Computed values

WSnS₄ (Pmmn), freestanding sheet, 1 layer by r²SCAN+rVV10 -> calculated band gap 0.0 eV
MgRh₂Al (P4/mmm) by HSE06 -> calculated band gap 0.0 eV
SnO (Pca21) by HSE06 -> calculated band gap 2.3 eV; vs experiment: SnO (P4/nmm): band gap 0.7 eV (indirect, optical absorption)
MgY2GeO6 (R-3), (11-20) surface, 10.8 Å film by HISS -> calculated band gap 5.8 eV
HfTiVSe₆ (Cm), freestanding sheet, 1 layer by r²SCAN+D3(BJ) -> calculated band gap 0.0 eV
In3GaN2As2 (Cm), (010) surface, 9.6 Å film by r²SCAN -> calculated band gap 0.6 eV
Na₂LiPSe₄(100) surface (I4̄), 14.2 Å film by HISS -> calculated band gap 2.9 eV
Pb5CdSe6 (C2/m), (010) surface, 6.4 Å film by HSE06 -> calculated band gap 0.2 eV
ZrSSe (P2/m) by LDA (VWN) -> calculated band gap 0.3 eV; vs experiment: ZrSSe (alloy, P-3m1): band gap 1.32 eV (optical absorption)
MnPdS₂ (R3̄m) by HISS -> calculated band gap 0.0 eV
TaCo₂Ni, thin film exposing the (100) face, about 9 Å thick, with Ru for the outermost Co by HSE06 -> calculated band gap 0.0 eV
VZn₅Pt₃ (Imm2) by HISS (remark: doubtful: the cell isn't fully relaxed) -> calculated band gap 0.0 eV